Compound, Symmetry, Case, Method, Result, expt.
α-Ti, P63/mmc, under biaxial strain of +2.4% in the (0001) plane, PET-MAD-S 1.6 (machine-learned potential), mean atomic volume 18.0 Å³/atom, unstrained Ti (P63/mmc): volume 17.66 Å³/atom (diffraction)
CoAg2Al3, P3m1, ferromagnetically ordered, r2SCAN meta-GGA, density of states within about 0.4 eV of the Fermi energy 0.549 states/eV per atom; largest single-site spin moment (m_max) 0.000 Bohr magnetons, -
Ag9InSbBi, P3m1, -, DFT (PBE), mean atomic volume 20.0 Å³/atom, -
Sr2BiAsO6, I4/m, "-4.5% (001) biaxial strain, out-of-plane dimension fixed", DFT (PBE), strain energy 58.03 meV atom⁻¹; average of the two in-plane principal stresses (tension taken as positive) -15.96 GPa, -